DFT results

Ag$_{3}$Na$_{2}$SbO$_{8}$ in R-3 by r2SCAN => average volume per atom 14.0 Å^3/atom
PtYAs in P6$_{3}$/mmc by PBE => average volume per atom 20.6 Å^3/atom
Au$_{3}$Na$_{5}$ in I4/mcm by r2SCAN => net magnetic moment μ 0.00 μB/atom
V2O5 in C2/m by HSE06 => calculated bandgap energy 3.59 eV; vs experiment: V2O5 (Pmmn): band gap 2.24 eV (single crystal)
MnCa$_{2}$O$_{3}$ in Immm by r2SCAN+U => net magnetic moment μ 0.00 μB/atom
WFeO$_{4}$ in P-1 by r2SCAN+U => average volume per atom 12.6 Å^3/atom; vs experiment: WFeO4 (P2/c): volume 11.25 Å³/atom (diffraction)
RhNaO$_{2}$ in Fd-3m, gap: G0W0, wavelength: 589, thickness: 500 by r2SCAN with independent particles and G0W0's gap, where absorption reaches 1 per μm => photon energy at α = 1 × 10⁴ cm⁻¹ 3.15 eV
CoBeCs$_{2}$O$_{4}$ in F-43m by r2SCAN => average volume per atom 15.9 Å^3/atom
CsAu3Se2 in P-3m1 by PBEsol => ΔE$_{f}$ -0.40 eV/atom
K3Au5Pb in Imma by r2SCAN => net magnetic moment μ 0.00 μB/atom
Hf$_{5}$Sc$_{2}$O$_{13}$ in P1, gap: HSE06 by the Bethe-Salpeter equation (on r2SCAN's bands) => BSE-calculated electron–hole binding energy of the lowest-lying spin-singlet exciton 0.848 eV, energy offset ΔE of the lowest optically bright exciton from the lowest singlet state 193 meV, total oscillator strength of the lowest bright exciton 0.24 per nm³, lowest bright exciton oscillator strength for optimally polarised light 0.7 per nm³, energy of the lowest singlet exciton relative to the lowest triplet 36.1 meV
LiTaO2 in P63/mmc by r2SCANh => calculated E$_{g}$ (direct) 2.69 eV, theoretical density 9.69 g/cm³, formation energy with respect to competing phases -34 meV per atom
Rh$_{2}$TeBr$_{5}$ in P-1 by r2SCAN+D4 => calculated E$_{g}$ (direct) 1.18 eV
EuCu4Al8 in I4/mmm by r2SCAN => net magnetic moment μ 0.00 μB/atom
NiF$_{4}$ in C2/m by r2SCAN => theoretical density 3.95 g/cm³, formation energy with respect to competing phases 27 meV per atom, crystal binding energy relative to isolated atoms 3.18 eV/atom, density of states at the Fermi energy 0.25 per eV per atom
CaAlIrO5 in C2/c by a test of r2SCAN's magnetic order (no splitting calculated) => average altermagnetic spin splitting (HSE06) 0.000 eV